First-principles data

crystal  symmetry  case  functional  remark  result  experimental value
infinite-layer GdNiO2  -  at 8 GPa  r²SCAN+SOC  -  density of states within about 0.2 eV of the Fermi level 0.129 states/eV per atom; largest spin moment on one atom 6.734 μB; largest orbital moment on one atom, in size 0.057 μB  -
palladium gold silver silicide (PdAuAg2Si6)  P2  -  PBEsol  -  density of states within about 0.2 eV of the Fermi level 0.357 states/eV per atom  -
intermetallic Mn2Au4Pd3  C2/m  using the Mn2Au4Cu3 cell parameters  HISS  -  density of states within about 0.2 eV of the Fermi level 0.252 states/eV per atom; spin polarisation near the Fermi level -8.99 %; largest spin moment on one atom 4.525 μB  -
magnesium vanadium boride (MgV2B6)  P6/mmm  -  r2SCAN  -  density of states within about 0.2 eV of the Fermi level 0.245 states/eV per atom  -
intermetallic Ta2Pd3Pt3  Pmmm  -  HSE06  -  density of states within about 0.2 eV of the Fermi level 0.243 states/eV per atom  -
intermetallic Mn3Sn  Fm-3m  [001] axis strained by -4.5%, remaining dimensions unchanged  WC  not the ground state; doubtful  density of states within about 0.2 eV of the Fermi level 0.708 states/eV per atom; mean Fermi velocity 1.856 10⁵ m/s; spin polarisation near the Fermi level 93.03 %; largest spin moment on one atom 2.880 μB  unstrained Mn3Sn (hexagonal, AB-stacked breathing kagome, P63/mmc): ordered moment 3 μB (for Mn, neutron diffraction)
Ti3Cr2C2N3  I4mm  -  r2SCAN  -  density of states within about 0.2 eV of the Fermi level 0.245 states/eV per atom; spin polarisation near the Fermi level 16.73 %; largest spin moment on one atom 2.783 μB  -
Sc5SbTe4  Immm  on the lattice of Sc5AsTe4  HSE06  -  density of states within about 0.2 eV of the Fermi level 0.492 states/eV per atom  -
intermetallic La2Pd2Tl  P4/mbm  at 4.5 GPa  optB88-vdW  doubtful  density of states within about 0.2 eV of the Fermi level 0.539 states/eV per atom  -
CrB-type ScSi  Cmcm  -  HSEsol  -  density of states within about 0.2 eV of the Fermi level 0.386 states/eV per atom; mean Fermi velocity 6.043 10⁵ m/s  -
ordered CdSnSe1.5Te0.5  P4mm  -  HSE06  -  density of states within about 0.2 eV of the Fermi level 0.087 states/eV per atom  -
intermetallic Ni2AuSn  P4/mmm  -  WC  -  density of states within about 0.2 eV of the Fermi level 0.584 states/eV per atom; mean Fermi velocity 3.867 10⁵ m/s  -
W3Co2Al3  P-62m  -  r²SCAN+rVV10  -  density of states within about 0.2 eV of the Fermi level 0.575 states/eV per atom  -
intermetallic Rh2Al3  Fddd  -  LDA  -  density of states within about 0.2 eV of the Fermi level 0.261 states/eV per atom  -
yttrium uranium oxide (YUO4)  P4/mmm  +1.6% biaxial strain parallel to (001)  HSE06  doubtful  density of states within about 0.2 eV of the Fermi level 0.118 states/eV per atom; spin polarisation near the Fermi level 100 %  -
Ir7In  Fm-3m  on the lattice of Pt7In  LDA  doubtful  density of states within about 0.2 eV of the Fermi level 0.895 states/eV per atom  -
intermetallic Sc2Co3Ga  R-3m  -  BEEF-vdW  -  density of states within about 0.2 eV of the Fermi level 1.159 states/eV per atom  -
lanthanum gold silicide (LaAu6Si2)  P4/mmm  -  N12  -  density of states within about 0.2 eV of the Fermi level 0.344 states/eV per atom  -
intermetallic Ti2Ag  Cmmm  -  PBEsol  -  density of states within about 0.2 eV of the Fermi level 1.649 states/eV per atom; spin polarisation near the Fermi level 8.05 %; shear modulus (Hill average) 28.79 GPa; Young's modulus (Hill average) 80.10 GPa; largest spin moment on one atom 0.416 μB; Poisson's ratio (Hill average) 0.391  -
IrPtGe2Si2  R-3m  -  PBEsol  -  density of states within about 0.2 eV of the Fermi level 0.212 states/eV per atom  -
intermetallic Ni2AgCu5  Pmm2  -3% axial strain in the [100] direction  TASK  -  density of states within about 0.2 eV of the Fermi level 0.440 states/eV per atom  -
intermetallic Fe4PtPdNi2  Cmmm  -  HSE06  -  density of states within about 0.2 eV of the Fermi level 0.432 states/eV per atom; spin polarisation near the Fermi level -55.17 %; largest spin moment on one atom 3.321 μB  -
intermetallic In2AgAu3Sn3  P3m1  -  vdW-DF-C09  doubtful  density of states within about 0.2 eV of the Fermi level 0.302 states/eV per atom  -
Sr3Cu2O5  Cmmm  -  PBEsol  -  density of states within about 0.2 eV of the Fermi level 0.220 states/eV per atom  -
intermetallic CoPt7  Fm-3m  -1% biaxial strain parallel to (001)  LDA  doubtful  density of states within about 0.2 eV of the Fermi level 1.425 states/eV per atom; magnetocrystalline anisotropy (positive for an easy axis) 0.012 meV/atom  -
NiAuPd3Ag  P-6m2  -  PBEsol+SOC  -  density of states within about 0.2 eV of the Fermi level 1.517 states/eV per atom; largest spin moment on one atom 0.673 μB; largest orbital moment on one atom, in size 0.134 μB  -
Hf2Ag  Cmmm  -  PBEsol+SOC  -  density of states within about 0.2 eV of the Fermi level 1.244 states/eV per atom  -
HfBi2Sb  Cmc21  -  SCAN  -  density of states within about 0.2 eV of the Fermi level 0.451 states/eV per atom  -
intermetallic Ca2Pt2Zn  Immm  -  rev-vdW-DF2  -  density of states within about 0.2 eV of the Fermi level 0.409 states/eV per atom  -
L12 Fe3Ge  -  [001] axis strained by +2%, remaining dimensions unchanged  WC  -  density of states within about 0.2 eV of the Fermi level 0.766 states/eV per atom; mean Fermi velocity 2.385 10⁵ m/s; spin polarisation near the Fermi level -62.78 %; largest spin moment on one atom 2.163 μB  unstrained Fe3Ge (Pm-3m): ordered moment 2.2 μB (for Fe, by magnetisation measurements)
intermetallic UCr2  Imma  -  PBEsol+SOC  -  density of states within about 0.2 eV of the Fermi level 1.690 states/eV per atom  -
AgZnTe2  I-42d  -  r2SCAN  -  density of states within about 0.2 eV of the Fermi level 0.647 states/eV per atom  -